DFT results

NaGaCl3Br (Cm, #8) (Cm chemical order, 44% hetero-pairs) was studied in MACE-MPA-0 (machine-learned potential) (remark: doubtful: it relaxed to a cell whose proportions differ from the given one's by over 8%), where its max. Γ phonon freq. (computed cell) equals 365.9 cm-1 and its energy relative to the P1 ordering equals -3.736 meV atom⁻¹.
Within HSE06+D3, C6H12N2PdS4 (P-1) (-1% biaxial strain in the (100) plane) is found to have an atomic volume of 11.4 Å³ per atom.
Zn2Pb2As3P (C2, #5) was studied in vdW-DF-cx, where its formation energy from the elements equals 0.06 eV atom⁻¹.
FeCu7 (I4/mmm) was studied in PET-OMat-S (machine-learned potential) (remark: without LO-TO splitting), where its top zone-centre optical mode equals 255 cm-1.
Within SevenNet-0 (machine-learned potential), Co4AgRu5 (P4/mmm, #123) (-1% uniaxial deformation along [100]) is found to have a strain energy Es of 0.494 meV atom⁻¹ and a tension-positive uniaxial stress of -1.246 GPa.
MgGeH6 (R-3, #148) was studied in PBEsol, where its formation energy from the elements equals 0.16 eV atom⁻¹.
Within HSE06, FeCo2Ni9 (P4/mmm, #123) (P = 4 GPa) is found to have an average DOS within approximately ±0.4 eV of the Fermi level of 0.295 states/eV per atom, a spin polarization ratio near the Fermi energy of -29.55 % and a largest atomic spin magnetic moment of 3.497 μ_B.
Within r²SCAN+SOC, AuBe5-type LuCu5 is found to have an average DOS within approximately ±0.2 eV of the Fermi level of 0.527 states/eV per atom.
Within evGW0@r²SCAN, Pb6S2SeTe3 (C2/m, #12) is found to have a calculated energy band gap of 1.01 eV.
Cr2Ta2C3 (C2/m, #12) was studied in MACE-MPA-0 (machine-learned potential), where its softest optical mode frequency at q = 0 (negative if unstable) equals 94.92 cm-1.
SnGeSeTe (R3m, #160) was studied in PBEsol, where its arithmetic mean of the Voigt and Reuss shear moduli equals 29.68 GPa, its polycrystalline Young's modulus (Hill) equals 72.89 GPa, its elastic constant C11 equals 96.21 GPa, its elastic constant C12 equals 22.20 GPa and its elastic constant C13 equals 29.69 GPa.
Within SevenNet-l3i5 (machine-learned potential), HfCd (P4/nmm, #129) is found to have an elastic constant C11 of 94.75 GPa, an elastic constant C12 of 47.57 GPa, an elastic constant C13 of 44.19 GPa, an elastic constant C33 of 88.56 GPa and an elastic constant C44 of -10.44 GPa.
Ba2CoB2O6 (R-3m, #166) ((0001)-plane biaxial strain: +3.6%, cell clamped out of plane) was studied in LDA, where its total magnetic moment per atom equals 0.27 μ_B/atom.
Within PBEsol, Nb2V3Mo (R-3m, #166) (-3% isotropic strain within the (0001) plane) (remark: doubtful: the average over energy may be far from the value at the Fermi level itself, and can even change the other way) is found to have an average DOS within approximately ±0.2 eV of the Fermi level of 0.726 states/eV per atom.
Within r2SCAN, Cs2FeBrF6 (I4/mmm, #139) (antiferromagnetic order between adjacent (110) planes) is found to have a mass density of 4.295 g/cc and a mean nearest-neighbour distance of 2.192 angstrom.
Within SevenNet-0+D3(BJ) (machine-learned potential), C2H8FN4O4P (Cc) (-0.5% uniaxial strain along [001]) is found to have an atomic volume of 9.2 Å³ per atom. In the lab, unstrained C2H8FN4O4P (Cc) shows a volume of 9.40 Å³/atom (120 K, diffraction).